Calculated properties

BiSbI₆, 2D sheet
functional: HSE
calculated Eg (direct): 3.099 eV

Ta₅Hf₃C₈ (R3̄m, No. 166)
functional: r²SCAN
density of states within about 0.4 eV of the Fermi energy: 0.253 states/eV per atom

Mg₃Zn₃SSe₅ (Cm, No. 8), +0.75% biaxial strain in the (001) plane
functional: PET-OMAD-S (machine-learned potential)
average volume per atom: 24 Å^3/atom

t-hafnium oxide, at 2 GPa
functional: WC+SOC
calculated Eg (direct): 4.616 eV
expt.: HfO2 (monoclinic, P21/c) at ambient pressure: smallest direct gap 5.61 eV (powder, 300 K, diffuse reflectance)